Calculated properties

Crystal & Space group & System & Theory & Remark & Result & expt. \\
\hline
Y2Ir2Zn & Immm, orthorhombic & - & r2SCAN & - & cell volume per atom 19.9 A^3/atom & - \\
orthorhombic lanthanum lutetium oxide & - & - & r2SCAN & - & theoretical density 8.16 g/cm3; energy above the convex hull of competing phases -10 meV per atom; cohesive energy (E_coh) 7.11 eV atom⁻¹ & - \\
Pu2Si3 & Cmcm, orthorhombic & - & r2SCAN & - & largest atom-resolved magnetic moment 5.06 Bohr magnetons; μ_0M_s 0.00 T; abs(P(EF)) 0.00 %; FM stabilisation energy against the most favourable competing order -96 meV per magnetic atom & - \\
Ti4O & Pmmm, orthorhombic & - & r2SCAN, with independent particles & - & film k at 193 nm 1.77; n_film(193 nm) 0.86 & - \\
NaLa(CO3)2 & Pmc2_1, orthorhombic & - & HSE06 & - & calculated smallest direct gap 6.69 eV; calculated SOC-corrected band gap 6.60 eV; theoretical density 3.88 g/cm3; energy above the convex hull of competing phases -18 meV per atom & - \\
YInO3 (yttrium indium oxide) & P6_3cm, hexagonal & - & r2SCAN & - & net magnetic moment μ 0.00 μB/atom & - \\
ZrSeS & P3m1 & - & r2SCAN+D4 & - & modulus of rigidity (G) 22 GPa; elastic modulus 54 GPa & - \\
NbS (niobium monosulfide) & P-6m2, hexagonal & - & PBEsol & - & cell volume per atom 15.2 A^3/atom & volume 15.55 Å³/atom (diffraction) \\
MgInGaTe4 & I-4 & - & r2SCAN+rVV10 & - & ΔEf -0.59 eV atom⁻¹ & - \\
Y3Cu2Ga & P-3m1 & - & r2SCAN & - & net magnetic moment μ 0.00 μB/atom & - \\
L12 MgAg3 (100) surface & - & - & r2SCAN & - & specific surface energy 1.00 J m⁻² & - \\
MnFe8 (2-1-13) surface & R-3, rhombohedral & - & r2SCAN & - & work function Φ 4.69 eV & - \\
PtSe & P4_2/mmc, tetragonal & temperature: 300, mass of: Se, mass: 32.1 & Boltzmann equation in r2SCAN, with Se's mass set to 32.1 & - & wave-like tunneling fraction of the lattice thermal conductivity at 300 K from the Boltzmann transport equation in r2SCAN with the mass of one element altered 0.13 %; relative weight of four-phonon processes in the scattering of heat-conducting phonons at 300 K after changing the mass of one atomic species (r2SCAN Boltzmann transport) 9.5 %; phonon mean free path at 50% cumulative lattice thermal conductivity at 300 K (BTE, r2SCAN, one element's mass changed) 161.3 nm; lattice thermal conductivity along the a axis at 300 K from the Boltzmann transport equation in r2SCAN with the atomic mass of one element changed 52.42 W/(m K); b-axis lattice thermal conductivity at 300 K (BTE, r2SCAN) with the atomic mass of one element changed 52.42 W/(m K); c-axis lattice thermal conductivity at 300 K from the Boltzmann transport equation in r2SCAN with the atomic mass of one element altered 48.57 W/(m K) & - \\
zinc-blende aluminum antimonide & - & - & HSEsol & - & ΔEf -0.26 eV atom⁻¹ & formation enthalpy -50.4 kJ/mol (298 K) \\
Cu3In3O8 & P-1, triclinic & - & r2SCAN+rVV10 & - & largest atom-resolved magnetic moment 0.64 Bohr magnetons; μ_0M_s 0.00 T; FM stabilisation energy against the most favourable competing order -33 meV per magnetic atom & - \\
Mo6Fe11C5 & C2/m, monoclinic & - & r2SCAN & - & cell volume per atom 11.2 A^3/atom & - \\
Pu2C3-type lanthanum sesquicarbide & - & - & r2SCAN & - & theoretical density 6.05 g/cm3; energy above the convex hull of competing phases 15 meV per atom; cohesive energy (E_coh) 6.44 eV atom⁻¹; density of states at the Fermi level 0.46 per eV per atom & density 6.079 g/cm³ (X-ray density) \\
Ba3Sn2P4 (11-1) surface & P2_1/c, monoclinic & - & r2SCAN+rVV10 & - & specific surface energy 0.65 J m⁻² & - \\
CaCd3Se4 & P-43m, cubic & - & r2SCAN+rVV10 & - & lattice thermal conductivity along the a axis at 300 K from the Boltzmann transport equation with r2SCAN 2.23 W/(m K); component of the lattice thermal conductivity tensor along b at 300 K (DFT-r2SCAN, BTE) 2.23 W/(m K); c-axis κ_lat at 300 K from first-principles Boltzmann transport (r²SCAN) 2.23 W/(m K); phonon mean free path at 50% cumulative lattice thermal conductivity at 300 K (BTE, r2SCAN) 26.7 nm; isotopically pure average lattice thermal conductivity at 300 K (r2SCAN, BTE) 2.24 W/(m K); four-phonon scattering rate of heat-carrying phonons normalized to their total rate at 300 K (Boltzmann equation, r2SCAN functional) 27.0 % & - \\
HfTi2C3 (01-12) surface & P-3m1, trigonal & - & r2SCAN & - & specific surface energy 1.76 J m⁻² & - \\
LiPF6·3H2O & P6_3mc, hexagonal & - & r2SCAN+rVV10 & - & theoretical density 2.27 g/cm3; energy above the convex hull of competing phases 10 meV per atom; cohesive energy (E_coh) 3.93 eV atom⁻¹ & - \\
YF3 (yttrium fluoride) & P-3c1, trigonal & - & r2SCAN0 & without LO-TO splitting & highest-frequency Γ mode without LO–TO splitting 497 cm-1 & YF3 (Pnma): highest zone-centre phonon 514 cm⁻¹ (295 K, polarized Raman) \\
UMoC2 & Pnma & - & r2SCAN & - & largest atom-resolved magnetic moment 0.95 Bohr magnetons; μ_0M_s 0.00 T; abs(P(EF)) 0.00 %; FM stabilisation energy against the most favourable competing order -5 meV per magnetic atom & - \\
chalcopyrite zinc silicon arsenide & I-42d, tetragonal & - & derived from AMSET without the carriers' screening of phonons (r2SCAN's bands fitted to HSE06's, with spin-orbit coupling), and from the phonons' Boltzmann equation (r2SCAN+rVV10) & - & peak p-type ZT at 600 K with the lattice thermal conductivity scaled from 300 K 0.181 & - \\
SrRhBi (010) surface & Pnma, orthorhombic & - & r2SCAN & - & specific surface energy 0.69 J m⁻² & - \\
In3SnI5 & P212121 & - & r2SCAN+rVV10 & - & bulk modulus K 18 GPa & - \\
ScCoNiSi3 & I4/mmm & - & r2SCAN & - & cell volume per atom 13.9 A^3/atom & - \\
Ca2Zn3Al6 & P-62m, hexagonal & - & r2SCAN & - & net magnetic moment μ 0.00 μB/atom & - \\
MoZn3 & Pm-3m, cubic & - & r2SCAN & - & transport spin polarization (negative if minority spins dominate) 0.00 %; smallest principal plasma frequency 4.01 eV; largest principal value of the plasma frequency tensor 4.01 eV; bulk resistivity times mean free path, ρ0λ 20.8 10⁻¹⁶ Ω m²; ρλ along the best axis 20.8 10⁻¹⁶ Ω m²; (ρλ)_max (worst axis) 20.8 10⁻¹⁶ Ω m² & - \\
ordered CdTe0.5Se0.5 & P-4m2, tetragonal & - & phonons at Γ and the response to a field (r2SCAN+rVV10) & - & ε_static as supplied to AMSET 10.4; effective polar phonon frequency in energy units 23 meV & - \\
PbNb5Se8 & C2/m, monoclinic & - & r2SCAN & the magnetic order is undecided & net magnetic moment μ 0.02 μB/atom & - \\
ordered InTe0.5Se0.5 & P-6m2, hexagonal & - & HSEsol & - & net magnetic moment μ 0.00 μB/atom & - \\